Computed values

Crystal	Symmetry	Theory	Remark	Magnetization M [μB/atom]	measured
AgKTe	I4/mmm	DFT (PBE)	-	0.00	-
LaAlGe	I41md	r2SCAN meta-GGA	-	0.00	-
ULaSi₂Te₆	P2/c	DFT (PBE)	-	0.00	-
K3PbF7	Cm	r2SCAN meta-GGA	-	0.00	-
V₂Li₇O₂Cl₉	Immm	r2SCAN+U+rVV10	-	0.00	-
SiAs₂O₄	P4₂/m	r2SCAN meta-GGA	-	0.00	-
CsRbPd2F6	P63/mmc	r2SCAN+rVV10	-	0.00	-
MgFe2O3	P-3m1	HSE06 hybrid DFT	-	0.00	-
FeCoF₆	P2/m	r2SCAN+U	-	0.00	-
AgLuF₄	I4/mcm	r2SCAN meta-GGA	-	0.00	-
MnFe3B	Pm-3m	r2SCAN meta-GGA	-	2.31	-
Bi₃RbO₄Br₂	Amm2	r2SCANh	-	0.00	-
FeGaReO6	P-421m	r2SCAN+rVV10	-	0.00	-
ZrLi₂N₂	P-3m1	rev-vdW-DF2	-	0.00	-
B1 RbBr	-	DFT (PBE)	-	0.00	-
K2AgSb	Cmcm	r2SCAN meta-GGA	-	0.00	-
CuCsSe	Cmcm	r2SCAN meta-GGA	-	0.00	-
EuTe	P6₃/mmc	r2SCAN+rVV10	-	3.50	-
La2Th3O9	P-3m1	DFT (PBE)	-	0.00	-
GeVO₄	I4₁md	DFT (PBE)	-	0.00	-
anhydrite III (CaSO₄)	P6₂22	r2SCAN meta-GGA	-	0.00	-
Cd₂Sr	P6₃/mmc	r2SCAN meta-GGA	-	0.00	-
Na9Ir2O9	P-1	r2SCAN meta-GGA	-	0.00	-
TiNiO₃	P1	r2SCAN+U	-	0.00	TiNiO3 (R-3): saturation moment per atom = 0.446 μB (in a saturating field, 1.5 K, pulsed-field magnetisation)
AlCaSiF	P4/nmm	r2SCAN meta-GGA	-	0.00	-
RhCs₂Cl₆	I4/mmm	r2SCAN+rVV10	-	0.11	-
CuMn₃LiP₃	Pmn2₁	r2SCAN meta-GGA	-	0.00	-
Sr2Co3O8	P-1	r2SCAN+U	the magnetic order is undecided	0.00	-
Li₂MnO₆P	P4₂/m	r2SCAN+U	-	0.00	-
NaCuFe2S4	Pc	r2SCAN meta-GGA	-	0.00	-
BiLuO₂Se	P2₁/m	r2SCAN+D4	-	0.00	-
Y4Pt7Ga6	Im-3m	r2SCAN meta-GGA	-	0.00	-